At the r2SCAN level, zinc-blende gallium nitride in F-43m, cubic shows a mean electronic dielectric constant ε∞ of 5.504, a long-wavelength index of refraction (isotropic average) of 2.346 and a signed birefringence (nε − nω) of 0.000. Experiment gives it an electronic permittivity of 5.3 (zincblende, 300 K) and a refractive index of 2.3 (zinc blende, infrared).

At the PBE level, rutile germanium dioxide in P4_2/mnm, tetragonal (+2.25% biaxial strain in the (001) plane) (remark: doubtful) shows a mean electronic dielectric constant ε∞ of 4.655 and a long-wavelength index of refraction (isotropic average) of 2.158. When unstrained GeO2 (P42/mnm) is measured, the electronic permittivity is 4.1 (in the basal plane). When unstrained GeO2 (tetragonal, rutile, P42/mnm) is measured, the refractive index is 2.05.

At the PBEsol level, 3C-silicon carbide in F-43m, cubic (+1.5% biaxial strain in the (110) plane) shows a mean electronic dielectric constant ε∞ of 7.192 and a long-wavelength index of refraction (isotropic average) of 2.682. In experiments on unstrained SiC (3C, F-43m), the electronic permittivity is 6.38 (298 K) and the refractive index is 2.7 (300 K).

At the PBEsol level, trigonal GaAlPAs in P3m1, trigonal (+0.5% biaxial strain in the (0001) plane) (remark: doubtful) shows a mean electronic dielectric constant ε∞ of 10.52 and a long-wavelength index of refraction (isotropic average) of 3.244.

According to PBEsol, orthorhombic MgCd2Se3 in Imm2, orthorhombic (remark: doubtful) has a mean electronic dielectric constant ε∞ of 6.487 and a long-wavelength index of refraction (isotropic average) of 2.547.

At the PBE+D4 level, copper(I) bromide-IV (+1.5% biaxial strain in the (001) plane) (remark: doubtful: the cell may not be fully relaxed) shows a mean electronic dielectric constant ε∞ of 5.491 and a long-wavelength index of refraction (isotropic average) of 2.343. In the lab, unstrained CuBr (F-43m) shows an electronic permittivity of 4.08 (square of refractive index) and a refractive index of 2.116 (at 589 nm, 298 K).

According to LDA, trigonal ScAl3N4 in P3m1, trigonal (at 16 GPa) has a mean electronic dielectric constant ε∞ of 5.257, a long-wavelength index of refraction (isotropic average) of 2.293 and a signed birefringence (nε − nω) of -0.014.

According to PBEsol, cinnabar-type mercury selenide in P3_121, trigonal (+3% biaxial strain in the (10-10) plane) (remark: doubtful) has a mean electronic dielectric constant ε∞ of 12.80 and a long-wavelength index of refraction (isotropic average) of 3.577. Measurements on unstrained HgSe (F-43m) find a refractive index of 3.46 (at 589 nm). Measurements on unstrained HgSe (zincblende, F-43m) find an electronic permittivity of 15.9.

At the r2SCAN level, hexagonal CsCaBr3 (cesium calcium bromide) in P6_3/mmc, hexagonal shows a mean electronic dielectric constant ε∞ of 2.775, a long-wavelength index of refraction (isotropic average) of 1.666 and a signed birefringence (nε − nω) of 0.019.

At the LDA level, γ-silicon nitride shows a mean electronic dielectric constant ε∞ of 5.271, a long-wavelength index of refraction (isotropic average) of 2.296 and a signed birefringence (nε − nω) of 0.000. Experimentally, Si3N4 (amorphous) has an electronic permittivity of 3.8 and a refractive index of 2.02 (at 633 nm).

At the PBE level, TiSi5C6 in P3m1 (remark: doubtful) shows a mean electronic dielectric constant ε∞ of 9.233 and a long-wavelength index of refraction (isotropic average) of 3.039.

According to PBE, trigonal BeZnSeTe in P3m1, trigonal (+0.75% biaxial strain in the (0001) plane) (remark: doubtful) has a mean electronic dielectric constant ε∞ of 7.275.